DFT results

[r2SCAN+D3(BJ)] Bi2Sb2S3Te3 [P2/m, monoclinic]: calculated smallest direct gap = 0.216 eV
[r2SCAN meta-GGA] rock-salt AgCl [Fm-3m], (001) surface, 10.9 Å film: calculated smallest direct gap = 2.682 eV [experiment: bulk AgCl (Fm-3m): smallest direct gap = 5.15 eV]
[HISS] HgZn2S3 (11-20) [P3m1, trigonal], 5.8-Å-thick slab: calculated smallest direct gap = 3.198 eV
[HSE06 hybrid DFT] CsLiTiF6 [P312, trigonal]: calculated smallest direct gap = 7.062 eV
[r2SCAN+D4] MgZn2F6 [P-31m, trigonal]: calculated smallest direct gap = 5.673 eV
[HSE06 hybrid DFT] TlInTiF6 (010) [Cm, monoclinic], 6.0-Å-thick slab: calculated smallest direct gap = 4.060 eV
[SCAN+rVV10] Cs2BaCd2O4 (010) [C2/m, monoclinic], 4.0-Å-thick slab: calculated smallest direct gap = 2.024 eV
[HISS] NaScS2 [R-3m, rhombohedral]: calculated smallest direct gap = 4.295 eV
[DFT-LDA] Ba2SeH2 [P-3m1], (10-11) surface, 13.9 Å film: calculated smallest direct gap = 2.199 eV
[r2SCAN meta-GGA] BaZnOS (100) [Pca2_1, orthorhombic], 9.4-Å-thick slab: calculated smallest direct gap = 2.506 eV
[HSE06 hybrid DFT] Cs2SeCl6 [Fm-3m, cubic]: calculated smallest direct gap = 3.694 eV
[HISS] 14H polytype of PbI2, two-dimensional structure, 4 ML: calculated smallest direct gap = 3.219 eV [experiment: PbI2 (R-3m): band gap = 2.98 eV (film, 1 layer, scanning tunnelling spectroscopy)]
[HSE06 hybrid DFT] Ta3AsP2 (11-20) [P-6m2, hexagonal], 6.6-Å-thick slab: calculated smallest direct gap = 0.551 eV
[HSE06 hybrid DFT] Li2O [Pnma], (001) surface, 14.6 Å film: calculated smallest direct gap = 3.914 eV
[DFT (PBEsol)] KNaMoO2F4 (100) [P4/nmm, tetragonal], 6.0-Å-thick slab: calculated smallest direct gap = 2.356 eV
[HSE12] TiSiO4 (100) [P-42_1m, tetragonal], 4.4-Å-thick slab: calculated smallest direct gap = 5.608 eV
[HSE06 hybrid DFT] Cu2CdGeSeTe3 (010) [Cm, monoclinic], 8.5-Å-thick slab: calculated smallest direct gap = 1.561 eV
[TM] Ag2GeSTe2 (010) [Cmc2_1, orthorhombic], 7.3-Å-thick slab: calculated smallest direct gap = 0.913 eV
[HISS+SOC] BaInAlTe4 (101) [P4/nbm, tetragonal], 8.1-Å-thick slab: calculated smallest direct gap = 2.163 eV
[HSEsol] Pb2HfRuO6 [I4/m], (100) surface, 5.6 Å film (remark: doubtful: the run may have ended in a false, metastable or unconverged electronic or spin state): calculated smallest direct gap = 1.827 eV, largest spin moment on one atom = 0.028 μB
[HSE06 hybrid DFT] Sc5AlN6 (010) [Cmmm, orthorhombic], 13.2-Å-thick slab: calculated smallest direct gap = 1.182 eV
[HSE06 hybrid DFT] CsBr2 [I4/mmm], (110) surface, 13.8 Å film: calculated smallest direct gap = 3.205 eV
[HSE06+D3(BJ)] InGaSSe [Pmn21], (100) surface, 3.9 Å film: calculated smallest direct gap = 1.955 eV
[HSEsol] Ge4SeTe3 [P2/c, monoclinic]: calculated smallest direct gap = 0.755 eV